| crystal | symmetry | system | method | remark | ΔEf [eV per atom] | experiment |
|---|---|---|---|---|---|---|
| Cs4RbF5 | C2/m | - | r2SCAN | doubtful: it includes the strain energy of another functional's geometry | -2.85 | - |
| hafnium niobium carbide (HfNb4C5) | No. 166 | - | vdW-DF-C09 | doubtful: it includes the strain energy of another functional's geometry | -0.76 | - |
| Au2PSbSi | No. 38 | - | PBEsol | - | 0.20 | - |
| AsSe | Fm-3m | - | PBE | - | 0.12 | As4Se4 (monoclinic, P21/c): formation enthalpy = -154 kJ/mol (298.15 K) |
| ordered Ge0.25Sn0.75C | No. 25 | - | r2SCAN+rVV10 | - | 0.78 | - |
| thallium rhenium sulfide (TlReS4) | No. 141 | - | PBEsol | doubtful: it includes the strain energy of another functional's geometry | -0.22 | - |
| niobium dioxide (NbO2) | No. 225 | - | AM05 | doubtful: it includes the strain energy of another functional's geometry | -2.29 | NbO2 (I41/a): formation enthalpy = -796 kJ/mol (298 K, thermochemical tables) |
| lanthanum lutetium aluminum oxide (LaLuAl2O6) | No. 155 | - | PBE | - | -3.21 | - |
| potassium bismuth titanium oxide (KBiTi2O6) | No. 121 | - | MACE-MPA-0 (machine-learned potential) | - | -2.52 | - |
| intermetallic Cd2AgSn2 | No. 141 | - | revTPSS | doubtful: it includes the strain energy of another functional's geometry | 0.05 | - |
| ordered Ga0.75Al0.25N | No. 6 | Pm order with 33% unlike pairs | PBEsol | - | -0.85 | - |
| intermetallic Dy2NiAl7 | No. 109 | - | PBE | - | -0.43 | - |